formula & symmetry & system & functional & remark & calculated band-gap energy [eV] & experiment \\
\hline
WTeMo2O12 & P4 & -0.75% biaxial strain in the (100) plane & B3LYP & - & 2.22 & - \\
trigonal W₃MoS₆Se₂ & P3m1 & - & HSE06 & - & 1.13 & - \\
orthorhombic GaBNAs & Pmn2₁ & with the lattice vectors of GaBNP & r2SCAN & - & 0.62 & - \\
21R-SiC & - & - & WC & - & 1.78 & band gap 2.86 eV (21R, exciton energy gap, at 4.2 or 6 K) \\
w-BN & P63mc & - & PBE & - & 5.25 & BN (hexagonal, P63/mmc): band gap 6.4 eV (approximate) \\
rutile CrO₂ & P4₂/mnm & -1.6% biaxial strain parallel to (110) & PBEsol & - & 0.00 & - \\
hexagonal RbVF₃ & P6₃/mmc & - & LDA & - & 0.00 & - \\
α′-NaV₂O₅ & - & - & HSE03 & - & 0.97 & optical gap 0.9 eV (single crystal, 300 K, ellipsometry) \\
cubic BaSrHf₂O₆ & Fm3̄m & - & HSE06@PBE & - & 5.46 & - \\
SnC & F-43m & on the lattice of WC & PBE & - & 1.24 & - \\
monoclinic MnPS₃ & C2/m & - & HSE06 & - & 2.92 & optical gap 2.94 eV (with localised transitions between d levels at lower energies, at 5 K) \\
trigonal In₂PAs & P3m1 & - & PBE+D3(BJ) & doubtful: the gap is so narrow that the bands may be crossed or inverted & 0.12 & - \\
low quartz (SiO₂) & - & -1% biaxial strain parallel to (0001) & PBEsol & - & 5.79 & unstrained SiO2 (quartz, P3121): band gap 9.0 eV (approximate) \\
Co2IrNiAs2 & P-62m & -2% biaxial strain in the (0001) plane & PBE & - & 0.00 & - \\
orthorhombic Ge₃SiO₈ & Cmmm & - & HSE06@PBE & - & 4.28 & - \\
Mg3PH3 & Pm-3m & - & LDA & - & 2.07 & - \\
orthorhombic Sn₂GeSiO₈ & Cmmm & - & WC & - & 1.40 & - \\
Na3SbO4 & P-43n & +1% biaxial strain in the (111) plane & HSE06@PBE & - & 4.08 & - \\
tetragonal HfZrO₄ & P4̄m2 & under uniaxial strain of -1% in the [001] direction & PBE & - & 4.17 & - \\
HfSn3O6 & P4/mmm & at 6 GPa & PBEsol & - & 1.73 & - \\
cinnabar CdTe & - & with the lattice vectors of HgTe & GLLB-SC & - & 0.71 & unstrained CdTe (zincblende, F-43m): band gap 1.56 eV (300 K) \\
BaSrGa4Te8 & C2 & -0.75% uniaxial strain along [001] & HSE06@PBE & - & 0.66 & - \\
TaSbO5 & Cmcm & - & HSE06 & - & 3.98 & - \\
orthorhombic Sc₃CoB₂C₂ & Imm2 & -1% biaxial strain parallel to (010) & LDA & - & 0.00 & - \\